| Formula | Symmetry | Case | Theory | Volume [Å³ per atom] | experiment |
|---|---|---|---|---|---|
| ScGaAlN3 | P-3m1 | - | PET-OMAD-S (machine-learned potential) | 9.6 | - |
| La2NiP2 | I4/mmm, tetragonal | +1.5% biaxial strain parallel to (100) | CHGNet 0.3.0 (machine-learned potential) | 25.3 | - |
| GaAl3N2As2 | Cmm2, orthorhombic | - | HSE12 | 15.7 | - |
| Al5P3As2 | R3m, rhombohedral | -1.2% biaxial strain parallel to (0001) | PET-OMat-S (machine-learned potential) | 21.5 | - |
| CsAuTe3 | C2/c, monoclinic | - | PET-OMat-S (machine-learned potential) | 40.5 | - |
| MgCdPt2In2 | P-4m2, tetragonal | -1% biaxial strain parallel to (001) | HSE06 | 21.5 | - |
| ZnGa2PbN4 | Pmm2, orthorhombic | - | PET-OMat-S (machine-learned potential) | 13.4 | - |
| YPt2NiB | P4/mmm, tetragonal | - | HISS | 14.8 | - |
| LiTlS | P3m1 | - | r2SCAN | 24.5 | - |
| CsRbHfCl6 | F-43m, cubic | - | r2SCAN+D3(BJ)-ATM | 29.8 | - |
| Ta5Ru | C2/m, monoclinic | -1.5% uniaxial strain parallel to [010] | HSE06 | 17.0 | - |
| antiperovskite Mg3NSb | - | - | r2SCAN | 16.3 | - |
| SrMgZnAl | F-43m, cubic | external pressure of 1.5 GPa | PBEsol | 22.0 | - |
| Sr4CaS5 | I4/mmm, tetragonal | - | PET-MAD-S 1.6 (machine-learned potential) | 26.8 | - |
| Cu2ZnSiS4 | Pmn21 | - | PBEsol | 17.5 | volume = 18.26 Å³/atom (296 K, diffraction) |
| MgO | P42/mnm | - | PET-OMat-S (machine-learned potential) | 12.8 | MgO (Fm-3m): volume = 9.31 Å³/atom (296 K, diffraction) |
| Al3PAs2 | I-4m2, tetragonal | +2% biaxial strain parallel to (001) | PET-MAD-S 1.6 (machine-learned potential) | 22.5 | - |
| AlB2N3 | P3m1, trigonal | +1% uniaxial strain parallel to [11-20] | r2SCAN | 7.4 | - |
| Ga2Al3P5 | Cm, monoclinic | - | r2SCAN | 20.4 | - |
| defect chalcopyrite ZnGa2Se4 | I-4 | - | LDA | 22.6 | - |
| Cs3KRb2Au3I3 | Cm, monoclinic | - | r2SCAN | 48.9 | - |
| RbCa3ZnPAs2 | Pmm2, orthorhombic | - | r2SCAN | 31.0 | - |
| Sn5Se7 | C2/m, monoclinic | - | HISS | 27.3 | - |
| TiGeO4 | F-43m, cubic | - | r2SCAN+rVV10 | 22.5 | - |
| HfNb2Si6 | C222 | - | PET-OMat-S (machine-learned potential) | 15.2 | - |
| BaSrO2 | P4/mmm, tetragonal | - | MS-B86bl | 19.9 | - |
| In2Al5Sb4As3 | R3m, rhombohedral | - | HSE06 | 28.1 | - |
| Cd3HgTe4 | R3m, rhombohedral | - | HSE06 | 35.3 | - |
| Sr2HfS4 | I4/mmm, tetragonal | - | PET-OMat-S (machine-learned potential) | 26.1 | - |
| Cu3AgIn | Cm, monoclinic | - | PBEsol | 14.3 | - |
| Cs3F2Cl | P-3m1 | - | r2SCAN | 31.6 | - |
| Mg3HgZn4Se8 | P3m1, trigonal | - | r2SCAN | 24.9 | - |